In2MnFeO6 (P-6m2) by DFT (PBEsol) → density of states within about 0.2 eV of the Fermi level 0.205 states/eV per atom, spin polarisation near the Fermi level 0.58 %, largest spin moment on one atom 3.889 μB
rock-salt ZnTe (Fm-3m) by PET-OMAD-S (machine-learned potential) → volume 22.7 Å³/atom; vs measured: ZnTe (F-43m): volume = 28.22 Å³/atom (diffraction)
ordered K0.5Na0.5NbO3 (R3m), +2.4% shear strain between [0001] and [1-100] by r2SCAN meta-GGA → mean electron effective mass 0.70 m_e
Cu2HgSnS4 (Pmn21) by r2SCAN meta-GGA → energy relative to the I-42m structure 3.81 meV/atom
Fe2Pt3Ni3 (P4mm) by EAM (force field) → elastic constant C44 97.19 GPa, Poisson's ratio (Hill average) 0.370, longitudinal speed of sound in a polycrystal 4.163 km/s, transverse speed of sound in a polycrystal 1.889 km/s, elastic Debye temperature 275.4 K
ordered WS0.5Se1.5, atomically thin sheet, +1.6% uniaxial strain in its plane, at right angles to a shortest lattice vector by DFT (PBEsol) → mean electron effective mass 0.37 m_e
TlI (P6_3/mmc) by LDA (VWN) → calculated smallest direct gap 2.587 eV; vs measured: TlI (Cmcm): band gap = 2.8 eV
Al3As2Sb (P3m1), +1.5% biaxial strain in the (10-10) plane, other dimensions held by r2SCAN+rVV10 → hole mass (harmonic mean over directions) 0.249 m_e, energy relative to the unstrained cell 5.616 meV/atom, mean in-plane stress, positive in tension 2.376 GPa
β-PtO2 (Pnnm), -2.4% biaxial strain in the (001) plane by DFT (PBE) (remark: without LO-TO splitting) → highest zone-center phonon frequency 705 cm-1; vs measured: unstrained PtO2 (α, P-3m1): highest zone-centre phonon = 560 cm⁻¹ (Eg, highest of Raman-active modes only, Raman scattering)
Li6NBr3 (I4/m), started as Cm by SevenNet-l3i5+D3(BJ) (machine-learned potential) → energy relative to the I4/m structure 0.000 meV/atom
MoSe2, atomically thin sheet by AM05 → electron affinity 3.71 eV
GaSc2Y2N5 (I4/mmm) by DFT (PBE) → density 5.321 g/cm³, mean distance to the nearest neighbour 2.179 Å, lattice constant a 3.345 Å, lattice constant c 22.73 Å, mean distance from the Ga site to its 6 nearest neighbours 2.261 Å
B2Al3As4Sb (Cm) by PBEsol+D3 (remark: doubtful: it includes the strain energy of another functional's geometry) → formation energy 0.04 eV/atom
ilmenite NaSbO3 (R-3), +1.2% biaxial strain in the (0001) plane by DFT (PBE) → energy relative to the unstrained cell 3.007 meV/atom, mean in-plane stress, positive in tension 3.144 GPa
cubic CsGeBr3 (Pm-3m) by DFT (PBEsol) → volume 33.2 Å³/atom
Mn6TiGe6 (P6/mmm) by DFT (PBE) → lattice constant a 5.088 Å, lattice constant c 8.106 Å
ordered Hf0.5Ti0.5VO4 (Cm) by DFT (PBE) (remark: doubtful: it includes the strain energy of another functional's geometry) → formation energy -2.84 eV/atom
Y2GeSiO7 (Cm), +0.5% biaxial strain in the (010) plane by DFT (PBE) (remark: doubtful) → hole mass (harmonic mean over directions) 2.977 m_e
ordered In0.75Al0.25P (Cm) by r2SCAN meta-GGA → mean electron effective mass 0.12 m_e
ordered Sc0.8Al0.2N (I4/mmm), at 7.5 GPa by DFT (PBE) → lowest optical phonon at the zone centre (negative if imaginary) 84.37 cm⁻¹
Cu2NiPt (C2/m), +1.5% biaxial strain in the (010) plane by EAM (force field) → energy relative to the unstrained cell 4.434 meV/atom, mean in-plane stress, positive in tension 3.945 GPa
ordered Mg0.75Cd0.25F2 (Pm-3m) by DFT (PBE) → volume 11.3 Å³/atom
Ti2Ta4N3 (C2/m) by MACE-MPA-0 (machine-learned potential) (remark: without LO-TO splitting) → highest zone-center phonon frequency 572 cm-1
wurtzite AlN (P63mc) by rev-vdW-DF2 → volume 10.6 Å³/atom; vs measured: volume = 10.43 Å³/atom (diffraction)
ordered Mg0.5Zn0.5O (C2/m), +2% uniaxial strain along [010] by r2SCAN+D3(BJ)-ATM → calculated band gap 2.68 eV; vs measured: Mg0.5Zn0.5O (alloy, P63mc): band gap = 4.5 eV (film)
ZrCuKS3 (Cmcm) by DFT (PBE) → lattice constant a 3.767 Å, lattice constant b 14.35 Å, lattice constant c 9.825 Å, density 3.628 g/cm³, mean distance to the nearest neighbour 2.505 Å; vs measured: a = 3.73, b = 13.915, c = 9.754 Å (single crystal, 113 K, single-crystal X-ray diffraction, on the paper's own axes)
Ni3Co2Fe5 (P2/m), -2% uniaxial strain along [010] by PET-OMat-S (machine-learned potential) → volume 11.1 Å³/atom
GeSn2N4 (P2_1/m), +1% uniaxial strain along [001] by AM05 (remark: doubtful: the gap is so narrow that the bands may be inverted) → mean electron effective mass 0.11 m_e
SnMgS2 (P4/mmm) by revPBE+D3(BJ) → formation energy -1.03 eV/atom
Al2GaBAs4 (Pm) by DFT (PBE) → formation energy -0.20 eV/atom
ordered Cd0.8Hg0.2Se0.4Te0.6 (Imm2) by DFT (PBEsol) → density 6.219 g/cm³, mean distance to the nearest neighbour 2.731 Å, lattice constant a 4.503 Å, lattice constant b 4.504 Å, lattice constant c 31.35 Å, mean distance from the Hg site to its 4 nearest neighbours 2.805 Å
GeSc4Te7 (P-3m1) by rev-vdW-DF2 → hole mass (harmonic mean over directions) 0.384 m_e